compound & space group & system & experiment & functional & remark & result \\
\hline
ClHg$_{2}$I & No. 107 & - & - & r²SCAN+D3(BJ) & - & volume 32 Å³ per atom \\
GeO$_{8}$Ti$_{3}$ & No. 149 & -3% uniaxial strain along [0001] & - & DFT (PBEsol) & - & mean transverse strain 1.083 % \\
t-zirconia & - & +1% uniaxial strain along [001] & ZrO2 (tetragonal, P42/nmc): smallest direct gap = 5.87 eV (film, nanostructure, 5 nm layers in Al2O3 nanolaminate, Al2O3 absorption subtracted, optical transmission and reflection) & HSE06@PBE & - & calculated smallest direct gap 6.213 eV \\
divanadium carbide & No. 227 & - & V2C (β, hexagonal, P63/mmc): formation enthalpy = -147.4 kJ/mol (298 K) & DFT-LDA & - & formation energy -0.4 eV per atom \\
HfN$_{4}$TiZr$_{2}$ & No. 25 & -1.5% biaxial strain in the (001) plane & - & DFT-LDA & - & density of states within about 0.2 eV of the Fermi level 0.347 states/eV per atom \\
Ga$_{2}$SeTe & No. 160 & -2% biaxial strain in the (0001) plane & GaTe0.5Se0.5 (alloy, monoclinic, C2/m): band gap = 1.8 eV (nanostructure, photoluminescence) & HSE06@PBE & - & calculated smallest direct gap 1.202 eV \\
1T-hafnium diselenide & - & +1.6% uniaxial strain along [11-20], other dimensions held & - & PET-MAD-S 1.6+D3(BJ) (machine-learned potential) & - & energy relative to the unstrained cell 2.251 meV/atom; uniaxial stress, positive in tension 1.768 GPa \\
Ga$_{3}$Sb$_{5}$Y$_{2}$ & No. 44 & - & - & PET-MAD-S 1.6 (machine-learned potential) & doubtful: it relaxed to a cell whose proportions differ from the given one's by over 8% & formation energy -0.4 eV per atom \\
L12 MnPt3 & Pm-3m & at 3 GPa & MnPt3 (Pm-3m) at ambient pressure: volume = 14.80 Å³/atom (diffraction) & r2SCAN meta-GGA & - & volume 15 Å³ per atom \\
GaAlN2 & I41/amd & - & - & DFT (PBE) & - & volume 9 Å³ per atom \\
C$_{6}$Si$_{5}$Sn & No. 157 & - & - & DFT (PBE) & - & lowest optical phonon at the zone centre (negative if imaginary) 188.0 cm⁻¹; mean electronic relative permittivity 7.632; long-wavelength refractive index (mean over directions) 2.763; birefringence (extraordinary less ordinary index) 0.063 \\
Ga2CS & P3m1 & +1.2% biaxial strain in the (10-10) plane & - & PET-MAD-S 1.6 (machine-learned potential) & without LO-TO splitting & highest zone-center phonon 632 cm⁻¹ \\
C$_{3}$HfN$_{3}$Ti$_{5}$ & No. 8 & - & - & DFT (PBEsol) & - & formation energy -1.5 eV per atom \\
AlGa$_{5}$Sb$_{6}$ & No. 156 & - & - & r2SCAN meta-GGA & - & volume 29 Å³ per atom \\
platinum diselenide & No. 205 & - & PtSe2 (1T, P-3m1): band gap = 0.62 eV (film, bilayer, scanning tunneling spectroscopy) & GFN1-xTB (tight binding) & - & calculated band gap 0.0 eV \\
Ba2HgFeS4 & P4/mmm & +0.5% biaxial strain in the (110) plane & - & SevenNet-l3i5 (machine-learned potential) & - & volume 30 Å³ per atom \\
Nb2CoCu & Pm & - & - & DFT (PBEsol) & - & volume 14 Å³ per atom \\
LiMn3Fe2O8 & R3m & at 6 GPa & - & DFT (PBEsol) & - & magnetic moment 0.9 μB per atom \\
rock-salt silver chloride & - & +3% biaxial strain in the (110) plane & unstrained AgCl (Fm-3m): smallest direct gap = 5.15 eV (single crystal, direct transition at zone centre) & DFT-LDA & - & calculated smallest direct gap 2.507 eV \\
ZrAgZnC2 & I-4m2 & - & - & DFT (PBEsol) & - & formation energy 0.6 eV per atom \\
Hf$_{2}$O$_{8}$TiZr & No. 25 & at 3 GPa & - & r2SCAN meta-GGA & - & longest distance from Ti to its first shell of neighbours 1.965 Å; change in volume -1.647 % \\
GaAlAs2 & Pmn21 & - & - & DFT (PBEsol) & - & bulk modulus 71 GPa \\
Ti4PtPd3Si8 & Pm & - & - & DFT (PBE) & - & formation energy -0.5 eV per atom \\
FeMnSi$_{4}$ & No. 97 & - & - & DFT (PBEsol) & - & formation energy -0.4 eV per atom \\
CoInO$_{3}$ & No. 194 & - & - & DFT (PBE) & - & magnetic moment 0.3 μB per atom \\
thortveitite-type indium germanate & - & +1.6% uniaxial strain along [100] & unstrained In2Ge2O7 (C2/m): band gap = 4.43 eV & HSE06@PBE & - & calculated smallest direct gap 3.459 eV \\
BiGeSbSe$_{4}$ & No. 119 & at 4 GPa & - & DFT (PBEsol) & - & volume 24 Å³ per atom \\
InAlSb2 & P-4m2 & - & - & DFT (PBE) & - & volume 34 Å³ per atom \\
PbGeO2 & Cm & on the lattice of SnGeO2 & - & rev-vdW-DF2 & doubtful & hole mass (harmonic mean over directions) 1.761 m_e \\
BLiO$_{4}$Si & No. 82 & - & - & PBE0@PBE & - & calculated smallest direct gap 9.781 eV \\
2H-tin disulfide & No. 164 & -0.8% biaxial strain in the (0001) plane & - & DFT-LDA & - & hole mass (harmonic mean over directions) 0.875 m_e; energy relative to the unstrained cell 1.334 meV/atom; mean in-plane stress, positive in tension -1.216 GPa \\
BeHg$_{3}$Mg$_{3}$S$_{7}$ & No. 160 & +1.5% biaxial strain in the (0001) plane & - & DFT-LDA & - & volume 22 Å³ per atom \\